Computed values

- CuBS2 (space group No. 122), biaxial ε_∥ = +0.8%, (100) plane: mTASK theoretical smallest direct gap 2.484 eV [expt.: CuBS2 (I-42d): optical gap = 3.61 eV (at an unstated temperature, by diffuse reflectance, on a powder)]
- BiIn2IrO8 (space group No. 65), biaxial ε_∥ = -0.8%, (001) plane: r²SCAN maximum site-projected spin moment 1.144 μ_B, energy difference ΔE with respect to the unstrained lattice 1.609 meV atom⁻¹, mean in-plane stress (negative in compression) -2.229 GPa
- Au4B (space group R-3m): r²SCAN lattice constant a 6.069 angstrom, ρ 16.26 g/cm3, mean NN distance 2.350 angstrom, minimum first-shell distance around B 2.217 angstrom, longest B–neighbour distance in the first coordination sphere 2.241 angstrom
- Al5CuAgCo (space group No. 156): MACE-MPA-0 (machine-learned potential) ΔH_f -0.17 eV per atom
- scheelite-type TcKO4, biaxial ε_∥ = -1.6%, (001) plane: PET-OMat-S (machine-learned potential) energy difference ΔE with respect to the unstrained lattice 0.955 meV atom⁻¹, mean in-plane stress (negative in compression) -0.559 GPa
- C4H5F3O3 (space group No. 2), external pressure of 6 GPa: PET-OMat-S+D3(BJ) (machine-learned potential) mean atomic volume 7.9 Å^3/atom [expt.: C4H5F3O3 (P-1) at ambient pressure: volume = 9.98 Å³/atom (100 K, diffraction)]
- InSbF6 (space group No. 12), +1.5% [100] uniaxial strain: LDA effective mass of electrons 0.47 m₀
- B1 ScN, biaxial ε_∥ = +1%, (001) plane: PBEsol N(E) within ~0.2 eV of E_F 0.030 states/eV per atom, energy difference ΔE with respect to the unstrained lattice 3.045 meV atom⁻¹, mean in-plane stress (negative in compression) 4.497 GPa
- BiVTi2Zr4 (space group No. 38): PBEsol ΔH_f -0.01 eV per atom
- S (space group Cmcm), at 1.5 GPa: rev-vdW-DF2 harmonic average of the effective mass of holes over crystal directions 0.456 m₀
- C5H12O4 (space group I-4): DSH theoretical E_g 9.51 eV
- Y2AlCo3 (space group R-3m), on the lattice of Y2FeCo3: MS2 N(E) within ~0.2 eV of E_F 0.921 states/eV per atom
- C7H8N4S (space group No. 4), external pressure of 2 GPa: r2SCAN+D3(BJ) effective mass of electrons 5.52 m₀
- MgMnPd6 (space group I4mm): PBEsol+DMFT largest persistent d-electron local moment in the paramagnet 4.157 μ_B, largest instantaneous d-shell magnetic moment 4.231 μ_B
- C3H3N7S3 (space group P-1): r2SCAN+D3(BJ) (remark: doubtful) harmonic average of the effective mass of holes over crystal directions 4.903 m₀
- ZrO2 (space group Pca21): mBEEF (remark: doubtful) effective mass of electrons 1.36 m₀
- Ga2Ni3IrMn2 (space group No. 115): PBEsol lowest optical phonon frequency at Γ (imaginary shown as negative) 123.9 cm⁻¹
- AlPt2 (space group No. 51), biaxial ε_∥ = -3%, (100) plane: HSE06 N(E) within ~0.4 eV of E_F 0.169 states/eV per atom
- Pd4NiCo (space group No. 38): PBEsol N(E) within ~0.2 eV of E_F 1.461 states/eV per atom, spin polarization near the Fermi level -77.07 %, maximum site-projected spin moment 2.067 μ_B
- InAlBaPo4 (space group No. 23): r²SCAN mean atomic volume 39.7 Å^3/atom
- K6Fe2O5 (space group Cm): SOGGA (remark: doubtful: it includes the strain energy of another functional's geometry) ΔH_f -1.21 eV per atom
- Ni4Pt3PdMn6 (space group No. 1): PET-OMat-S (machine-learned potential) (remark: not the ground state) lowest optical phonon frequency at Γ (imaginary shown as negative) 73.22 cm⁻¹
- ZnSr3 (space group No. 123), biaxial ε_∥ = +3%, (001) plane: LDA mean atomic volume 35.5 Å^3/atom
- 3R-WS2 (space group No. 160), under +3% shear between [1-100] and [11-20]: LDA (remark: doubtful) effective mass of electrons 0.55 m₀